DFT results

Crystal; Symmetry; Case; measured; Theory; Remark; Result
Fe2TaZr; P4/mmm, tetragonal; in the ZrTaRu2 lattice; -; DFT (PBEsol); without LO-TO splitting; maximum zone-center phonon frequency (no LO-TO splitting) 193 cm⁻¹
CoLi2Sr2O2S2; I4/mmm, tetragonal; -; -; DFT (r2SCAN); doubtful: the cell isn't fully relaxed; "average DOS within approximately ±0.2 eV of the Fermi level 0.071 states/eV per atom; spin polarisation of the electronic states near the Fermi level -36.43 %; max. atomic spin moment ms 2.322 μ_B"
LaLuC2; R-3m, rhombohedral; -; -; vdW-DF-C09; doubtful; mean magnitude of the group velocity on the Fermi surface 2.951 10⁵ m/s
Ir3CoNb2; R-3m, rhombohedral; -; -; DFT (PBEsol); -; "unit-cell parameter a 5.123 Å; cell length c 11.74 Å; ρ 15.33 g cm⁻³; average nearest-neighbor distance 2.585 Å"
WZ gallium arsenide; -; under +2.25% shear between [0001] and [11-20]; -; hybrid DFT (HSE06); -; lowest Γ-point phonon frequency excluding acoustic modes (imaginary reported as negative) 61.14 cm⁻¹
tetragonal scheelite BiVO4; I41/a; -2% biaxial strain in the (001) plane; -; evGW@r2SCAN; -; calculated direct band gap 4.150 eV
Zn2STe; P-4m2, tetragonal; -; -; DFT (r2SCAN); -; V/N 23.8 Å^3/atom
Ga3AlAs4; Amm2; -; -; PET-MAD-S 1.6 (machine-learned potential); -; V/N 22.8 Å^3/atom
Cd4ZnS4Se; R3m; -; -; DFT (LDA); -; E_form -0.67 eV atom⁻¹
Zn2Sn4SeTe5; P3m1, trigonal; -; -; DFT (LDA); -; average DOS within approximately ±0.4 eV of the Fermi level 0.243 states/eV per atom
hexagonal close-packed aluminum; -; +1.6% strain applied along the [0001] axis; -; EAM (force field); -; "elastic strain energy 0.695 meV per atom; uniaxial stress (+ tensile, − compressive) 0.879 GPa"
V2LaSi2C; P4/mmm, tetragonal; -; -; PET-OMAD-S (machine-learned potential); -; V/N 15.0 Å^3/atom
cadmium tetraphosphide (CdP4); P21/c, monoclinic; -; -; DFT (LDA); without LO-TO splitting; maximum zone-center phonon frequency (no LO-TO splitting) 472 cm⁻¹
CdHg2SeTe2; Imm2, orthorhombic; at p = 3 GPa; -; DFT (PBEsol); without LO-TO splitting; maximum zone-center phonon frequency (no LO-TO splitting) 190 cm⁻¹
Ni5Pt; P-6m2, hexagonal; (0001) biaxial strain, ε = -0.75%; -; hybrid DFT (HSE06); -; "average DOS within approximately ±0.2 eV of the Fermi level 0.353 states/eV per atom; spin polarisation of the electronic states near the Fermi level -35.58 %; max. atomic spin moment ms 1.152 μ_B"
NiPtCo2Cu2; P4/mmm, tetragonal; (001) biaxial strain, ε = -1%; -; SevenNet-l3i5 (machine-learned potential); -; V/N 12.2 Å^3/atom
TiAu3NaTe4; P-43m, cubic; -; -; DFT (PBEsol); -; directional harmonic mean hole mass ⟨1/mh*⟩⁻¹ 0.282 m_0
Zn4Mo; Im-3m, cubic; -; -; DFT (PBEsol); -; "stiffness matrix element C44 41.13 GPa; max. atomic spin moment ms 1.087 μ_B; ν (Hill average) 0.376"
Ni2CoIrSi2; P4mm, tetragonal; -; -; SevenNet-l3i5 (machine-learned potential); -; compression modulus 234 GPa
CuZn3; P63/mmc, hexagonal; -; -; HSEsol+SOC; -; average DOS within approximately ±0.2 eV of the Fermi level 0.155 states/eV per atom
PdV5; P4/mmm, tetragonal; -; -; DFT (r2SCAN); -; "stiffness matrix element C33 294.4 GPa; stiffness matrix element C44 13.87 GPa; ν (Hill average) 0.419; polycrystalline longitudinal sound velocity 5.740 km s⁻¹; transverse sound velocity vt of the polycrystalline aggregate 2.143 km s⁻¹; elastic Debye temperature θD 304.1 K"
KLiBe2As2; P-3m1; on the lattice of KLiBe2P2; -; hybrid DFT (HSE06); -; calculated band-gap energy 1.75 eV
Zn2AgV; P4/mmm, tetragonal; in the VAgAl2 lattice; -; AM05; -; "average DOS within approximately ±0.2 eV of the Fermi level 0.602 states/eV per atom; mean magnitude of the group velocity on the Fermi surface 3.991 10⁵ m/s"
2H delafossite CuInO2; -; -; CuInO2 (R-3m): volume 13.60 Å³/atom (diffraction); PBEsol+U; -; V/N 13.7 Å^3/atom